{"compound": "Cd2SiGeP3Sb", "space_group": "P1", "system": "on the lattice of Cd2SiGeP3As", "method": "HSE06", "calculated Eg^dir [eV]": 1.380}
{"compound": "ScPd2Cd", "space_group": "Fm-3m, cubic", "method": "MS2", "cell volume per atom [Å3/atom]": 17}
{"compound": "KRbLa2O4", "space_group": "P-6m2, hexagonal", "method": "MACE-MPA-0 (machine-learned potential)", "isotropic shear modulus μ (Hill approximation) [GPa]": 33.08, "VRH Young's modulus [GPa]": 84.41, "stiffness matrix element C11 [GPa]": 147.2, "stiffness matrix element C12 [GPa]": 52.10, "stiffness matrix element C13 [GPa]": 21.04, "stiffness matrix element C33 [GPa]": 100.9}
{"compound": "Co3FeAl4", "space_group": "P4/mmm, tetragonal", "method": "PBEsol", "magnetic moment per atom [μ_B/atom]": 0.0}
{"compound": "CuIn3Sb2Te2", "space_group": "P-4m2", "method": "r²SCAN", "cell volume per atom [Å3/atom]": 33}
{"compound": "hexagonal Laves phase Mn2Co3Ge", "space_group": "P63/mmc", "method": "PBEsol", "density of states N(E) averaged over approximately EF ± 0.4 eV [states/eV per atom]": 1.166, "spin polarization near the Fermi level [%]": -35.20, "highest spin magnetic moment among all atomic sites [μ_B]": 3.321}
{"compound": "Pt6NiBi", "space_group": "P4/mmm, tetragonal", "method": "HSE06", "remark": "doubtful; without LO-TO splitting", "top zone-centre optical mode [1/cm]": 188}
{"compound": "Sc6Bi2SbSe3", "space_group": "C2/m, monoclinic", "method": "PET-OMat-S (machine-learned potential)", "cell volume per atom [Å3/atom]": 24}
{"compound": "C38H52N2Se2", "space_group": "P-1, triclinic", "method": "rVV10", "average electron effective mass [mₑ]": 1.67}
{"compound": "Ti2SnS4Te2", "space_group": "Cm", "method": "HSE06", "remark": "doubtful: it includes the strain energy of another functional's geometry", "E_f [eV per atom]": -0.9}
{"compound": "Y2CoNi4Si3", "space_group": "P-4m2", "system": "+2% uniaxial strain along [100], other dimensions held", "method": "r²SCAN", "reflectivity R(λ = 589 nm) [%]": 55.98, "optical constant n at 589 nm": 2.509, "extinction coefficient k at 589 nm": 3.238, "optical constant n at 193 nm": 1.855, "extinction coefficient k at 193 nm": 1.782}
{"compound": "Y2Co4Si3P", "space_group": "P4mm", "system": "+1% uniaxial strain along [110]", "method": "r²SCAN", "density of states N(E) averaged over approximately EF ± 0.2 eV [states/eV per atom]": 0.470, "spin polarization near the Fermi level [%]": 33.13, "highest spin magnetic moment among all atomic sites [μ_B]": 0.677, "E_strain [meV/atom]": 1.057, "uniaxial tensile stress (negative in compression) [GPa]": 2.143}
{"compound": "FePO", "space_group": "P2_1/c, monoclinic", "method": "LDA", "density of states N(E) averaged over approximately EF ± 0.4 eV [states/eV per atom]": 0.845, "spin polarization near the Fermi level [%]": -90.55, "highest spin magnetic moment among all atomic sites [μ_B]": 1.029}
{"compound": "HgZnSe2", "space_group": "Ima2, orthorhombic", "method": "HSE06", "E_f [eV per atom]": -0.6}
{"compound": "Mg4SSe3", "space_group": "Amm2", "system": "+2.4% biaxial strain in the (001) plane", "method": "HSE06", "cell volume per atom [Å3/atom]": 26}
{"compound": "MgWO4", "space_group": "I4_1/a, tetragonal", "method": "WC", "cell volume per atom [Å3/atom]": 11, "experiment": "MgWO4 (P2/c): volume 10.98 Å³/atom (diffraction)"}
{"compound": "Ba2NbMoO6", "space_group": "Fm-3m, cubic", "system": "P = 20 GPa", "method": "HSE06", "remark": "not the ground state", "density of states N(E) averaged over approximately EF ± 0.2 eV [states/eV per atom]": 0.124, "spin polarization near the Fermi level [%]": 15.94, "highest spin magnetic moment among all atomic sites [μ_B]": 0.069}
{"compound": "MgVO3", "space_group": "Cmcm", "system": "-1% biaxial strain in the (010) plane", "method": "LDA+U", "hole effective mass mh* harmonically averaged over directions [mₑ]": 6.456, "highest spin magnetic moment among all atomic sites [μ_B]": 1.048}
{"compound": "SrGe5Te6", "space_group": "C2/m, monoclinic", "system": "same cell size and shape as SrSn5Te6", "method": "r2SCANh", "calculated Eg^dir [eV]": 1.292}
{"compound": "Cu13Co2", "space_group": "C2/m, monoclinic", "method": "PBEsol", "E_f [eV per atom]": 0.1}
{"compound": "Ti3Co5Al4", "space_group": "Pmm2, orthorhombic", "method": "BEEF-vdW", "remark": "doubtful: it includes the strain energy of another functional's geometry", "E_f [eV per atom]": -0.4}
{"compound": "C20H20S2", "space_group": "P-1", "method": "HISS", "remark": "doubtful", "hole effective mass mh* harmonically averaged over directions [mₑ]": 3.377}
{"compound": "Ru2PdNi3GeSi2", "space_group": "Amm2, orthorhombic", "system": "Amm2-ordered, unlike-pair fraction 67%", "method": "SOGGA", "density of states N(E) averaged over approximately EF ± 0.4 eV [states/eV per atom]": 0.609}
{"compound": "PdAgBr6", "space_group": "C2/m, monoclinic", "method": "r2SCAN+D3(BJ)", "lattice constant a [Å]": 6.570, "unit-cell parameter b [Å]": 10.74, "lattice parameter c [Å]": 6.691, "mass density [g cm⁻³]": 5.058, "average nearest-neighbor distance [Å]": 2.512, "conventional unit cell angle β [degrees]": 105.4}
{"compound": "Ru2As3N", "space_group": "Pm", "method": "LDA", "cell volume per atom [Å3/atom]": 15}
{"compound": "Sc2TiIn", "space_group": "P4/mmm, tetragonal", "method": "r²SCAN", "Debye temperature from elastic constants [K]": 334.1}
{"compound": "hexagonal ZnTe", "space_group": "P6_3mc, hexagonal", "system": "-1.6% biaxial strain parallel to (10-10)", "method": "N12", "average electron effective mass [mₑ]": 0.10, "experiment": "unstrained ZnTe (F-43m): electron mass 0.13 m_e"}
{"compound": "C10H7Bi3", "space_group": "P-1, triclinic", "system": "same cell size and shape as C10H7Sb3", "method": "B3LYP", "remark": "doubtful: the k-mesh, or the interpolation on it, may be too coarse", "calculated electronic band gap [eV]": 1.4}
{"compound": "Mn2RuZnC", "space_group": "P4/mmm", "method": "LDA", "remark": "not the ground state", "cell volume per atom [Å3/atom]": 11}
{"compound": "IrAlO4", "space_group": "I4_1md, tetragonal", "method": "PBEsol", "density of states N(E) averaged over approximately EF ± 0.4 eV [states/eV per atom]": 0.334}
{"compound": "ZrAgZn", "space_group": "P-62m, hexagonal", "system": "+2.4% [0001]/[1-100] shear strain", "method": "PBEsol", "density of states N(E) averaged over approximately EF ± 0.2 eV [states/eV per atom]": 0.808, "E_strain [meV/atom]": 1.344, "τ_shear [GPa]": 1.082}
{"compound": "RbKNaBi", "space_group": "P6_3mc, hexagonal", "method": "vdW-DF2", "remark": "doubtful: it includes the strain energy of another functional's geometry", "E_f [eV per atom]": -0.5}